First-principles data

## monoclinic ZrO2, -3% biaxial strain in the (001) plane
DFT (PBEsol) results
m_e*: 1.93 m_e

## TiTaVSi6 [P2], -1% biaxial strain in the (100) plane
PET-MAD-S 1.6 (machine-learned potential) results
strain-induced change in total energy: 3.459 meV per atom
half-trace of the in-plane stress tensor (compression negative): -4.204 GPa

## PbCdSTe [Pmm2]
PET-OMAD-S (machine-learned potential) results
remark: without LO-TO splitting
highest-frequency Γ mode without LO–TO splitting: 120 cm^-1

## Ti3VSi4 [Pmmm]
DFT (r2SCAN) results
heat of formation: -0.46 eV per atom

## Cu
GFN1-xTB (tight binding) results
modulus of rigidity (Hill average): 18.56 GPa
Young's modulus E in the Hill approximation: 51.28 GPa
elastic stiffness c11: 87.60 GPa
elastic stiffness c12: 64.34 GPa
elastic stiffness c44: 25.39 GPa
Voigt-Reuss-Hill Poisson ratio ν_VRH: 0.382
experimental value: shear modulus = 46 GPa (fcc), Young's modulus = 123 GPa (approximate), C11 = 169.1 GPa (295 K, reviewed average of published adiabatic measurements), C12 = 121 GPa (fcc, single crystal), C44 = 75.6 GPa (fcc, single crystal, 298 K), Poisson's ratio = 0.34 (polycrystal, 295 K)

## ordered Hf0.25Ti0.75Si [Pm], -1% biaxial strain in the (001) plane
PET-OMat-S (machine-learned potential) results
strain-induced change in total energy: 2.633 meV per atom
half-trace of the in-plane stress tensor (compression negative): -2.731 GPa

## Ta2Ru3Al3 [Pmmm]
PET-OMat-S (machine-learned potential) results
atomic volume: 15.2 Å^3/atom

## ordered Sc0.5In0.5N [P4/mmm], +0.75% uniaxial strain along [001]
WC results
m_e*: 0.11 m_e

## TaPF [Cmmm]
PW91 results
heat of formation: -1.10 eV per atom

## SnMoS4 [P-6m2], -0.75% biaxial strain in the (0001) plane
DFT (LDA) results
strain-induced change in total energy: 1.753 meV per atom
half-trace of the in-plane stress tensor (compression negative): -2.024 GPa

## SrAuAs [P6_3/mmc], +3% biaxial strain in the (10-10) plane
DFT (r2SCAN) results
remark: doubtful: the k-mesh, or the interpolation on it, may be too coarse
lowest optical phonon frequency at Γ (imaginary shown as negative): 43.50 cm^-1

## Sr2Fe3Au6 [R-3c]
DFT (PBE) results
heat of formation: -0.33 eV per atom